Computed values

formula; symmetry; system; functional; mean atomic volume [Å³ per atom]; experimental value
Ba2NiAs2O8; C2/m; -; PBE+U; 17.9; -
Cd3S2Se; P3m1; (0001) plane strained biaxially by -1.5%; Stillinger-Weber (force field); 25.2; -
CdAlS2Cl; P2/m; -; WC; 22.3; -
zinc metastannate; R32; pressurized to 5 GPa; r2SCAN meta-GGA; 11.1; -
MnNbAs2; P-3m1; -1% biaxial strain in the (0001) plane; DFT (PBEsol); 15.7; -
B2 iron monoaluminide; -; [001] axis strained uniaxially by -1%; MACE-MPA-0 (machine-learned potential); 11.6; unstrained FeAl (Pm-3m): volume = 12.32 Å³/atom (diffraction)
α-boron; R-3m; [1-100] axis strained uniaxially by +3%; PET-MAD-S 1.6 (machine-learned potential); 7.3; unstrained B (R-3m): volume = 7.32 Å³/atom (diffraction)
ε-Cu3Sn; Pmmn; -; DFT (PBEsol); 13.8; volume = 14.05 Å³/atom (diffraction)
zinc tin nitride; Pmc21; -; LAK; 13.9; -
Ba2SbTaO6; P4/mmm; pressurized to 8 GPa; DFT (PBEsol); 14.3; -
LiNbO3-type ZnTiO3; R3c; -; PBE+U; 10.7; -
Hg2Zn5S6Se; R3m; -; DFT-LDA; 20.7; -